First-principles data

r2SCAN meta-GGA gives tetragonal In4AgCu (No. 123) (at the lattice parameters of AuAgIn4) (remark: without LO-TO splitting) a highest zone-center phonon frequency of 139 cm-1.
PET-OMat-S (machine-learned potential) predicts that tetragonal Ag2Hf (No. 129) (at a pressure of 2.5 GPa) (remark: without LO-TO splitting) has a highest zone-center phonon frequency of 160 cm-1.
HSE06 hybrid DFT gives TaV2C2 (R-3m) (on the lattice of HfV2C2) (remark: without LO-TO splitting) a highest zone-center phonon frequency of 627 cm-1.
PET-OMat-S (machine-learned potential) gives trigonal IrAgTl2Cl6 (No. 164) (at the lattice parameters of Cs2AgIrCl6) (remark: without LO-TO splitting) a highest zone-center phonon frequency of 300 cm-1.
PET-OMat-S (machine-learned potential) predicts that Si3Ge5 (Amm2) (remark: without LO-TO splitting) has a highest zone-center phonon frequency of 446 cm-1.
As measured, AlN (F-43m) has a highest zone-centre phonon of 646 cm⁻¹ (film, infrared spectroscopic ellipsometry). r2SCAN meta-GGA gives tetragonal aluminum nitride (AlN) (No. 136) (remark: without LO-TO splitting) a highest zone-center phonon frequency of 835 cm-1.
GGA-PBEsol gives tetragonal YTeCl (No. 129) (remark: without LO-TO splitting) a highest zone-center phonon frequency of 272 cm-1.
r2SCAN meta-GGA predicts that NiAs-type CuSn (-1% equibiaxial strain in (0001)) (remark: without LO-TO splitting) has a highest zone-center phonon frequency of 224 cm-1.
r2SCAN meta-GGA predicts that tetragonal AgMgTi4Zr6 (No. 139) (remark: without LO-TO splitting) has a highest zone-center phonon frequency of 268 cm-1.
GGA-PBEsol gives ZnBeSe2 (I-42d) (remark: without LO-TO splitting) a highest zone-center phonon frequency of 523 cm-1.
r2SCAN meta-GGA predicts that MgZn2P2 (P-3m1) (remark: without LO-TO splitting) has a highest zone-center phonon frequency of 302 cm-1.
GGA-PBEsol gives InGa (P4/mmm) (remark: without LO-TO splitting) a highest zone-center phonon frequency of 133 cm-1.
GGA-PBEsol gives ScGaAl2N4 (Cm) (remark: without LO-TO splitting) a highest zone-center phonon frequency of 706 cm-1.
GGA-PBEsol gives GaHBr (Immm) (remark: without LO-TO splitting) a highest zone-center phonon frequency of 4170 cm-1.
PET-MAD-S 1.6 (machine-learned potential) predicts that monoclinic Zr2P2O (No. 12) (-3% equibiaxial strain in (100)) (remark: without LO-TO splitting) has a highest zone-center phonon frequency of 587 cm-1.
GGA-PBEsol gives BaRh2GeAs (I4mm) (+3% biaxial strain in the (001) plane, other dimensions held) (remark: without LO-TO splitting) a highest zone-center phonon frequency of 237 cm-1.